Computed values

DFT-HSE06 run on BiCd(OH)Te2·5H2O (space group Cm) finished: calculated energy gap = 1.5 eV
PBEsol, with HSE06's band energies run on ZnGa2SiAs4 (space group I-42m), carriers: electrons (remark: not converged) finished: mobility of electrons along the most favourable axis, calculated with full matrix elements = 2400 cm² V⁻¹ s⁻¹, μe ∥ c in a uniaxial crystal = 2400 cm² V⁻¹ s⁻¹
DFT-r2SCAN run on Sc2AsS(10-14) surface (space group R-3m) finished: E_surf = 0.7 J/m2
r2SCAN+U run on FeTi3Nb2O12 (space group Cmmm) finished: magnetic moment = 0.0 μB/atom
DFT-r2SCAN run on Pt2GaAl2Ge (space group Pnma) finished: calculated energy gap = 0.0 eV
DFT-r2SCAN run on Ti2InN(001) surface (space group P4/nmm) finished: E_surf = 0.6 J/m2
Boltzmann equation in the hybrid HSE06 run on LaErSc2O6 (space group Pmc2_1), temperature: 300 finished: orientation-averaged phonon thermal conductivity at room temperature calculated with the HSE06 hybrid functional = 2.24 W/m-K, LTC in the most thermally resistive direction at room temperature from the phonon Boltzmann equation at the HSE06 level = 1.98 W/m-K, max/min LTC anisotropy at room temperature (DFT-HSE06 + BTE) = 1.20, mean relative phonon linewidth at room temperature (BTE, HSE06) = 4.20 %, relative coherence contribution to the lattice thermal conductivity at room temperature (BTE, HSE06) = 23.00 %
r2SCAN, from the optical spectrum run on Ba5Bi6O18 (space group R3) finished: free-carrier plasma energy = 2.35 eV
r2SCAN+U run on CuSc3O5 (space group C2/c) finished: cell volume per atom = 12 Å³ per atom
DFT-r2SCAN run on LiPtAsO5 (space group C2/c) finished: calculated density = 6.72 g/cm3, energy above the convex hull of competing phases = 42 meV atom⁻¹, cohesive energy per atom = 4.31 eV/atom
DFT-HSE06 run on chalcopyrite CuGaS2 finished: calculated min. direct gap = 2.15 eV; vs measured: band gap = 2.4 eV (chalcopyrite)
DFT-r2SCAN run on Sc5Si2S3 (space group Cmmm) finished: bulk modulus K = 105 GPa
DFT-r2SCAN run on HfMnFe4 (space group F-43m) finished: largest atom-resolved magnetic moment = 3.61 μB, spontaneous magnetization = 1.67 T, magnitude of the spin polarisation of the Fermi-level density of states = 3 %, min(E_non-FM) − EFM = 131 meV per magnetic atom
the Boltzmann equation for a metal (r2SCAN, scaled by Ziman's formula, with PBEsol's spin-orbit correction) run on Ba8Rh2Pt (space group C2/m) finished: ρph(77 K) from Ziman's formula (r2SCAN, with any SOC correction) = 18.29 μΩ·cm
r2SCAN+rVV10 run on Cs4CdZnSn2(001) surface (space group P4_2/m) finished: E_surf = 0.2 J/m2
r2SCAN+U run on NaGaMo3O8 (space group P6_3mc) finished: E_f = -1.9 eV/atom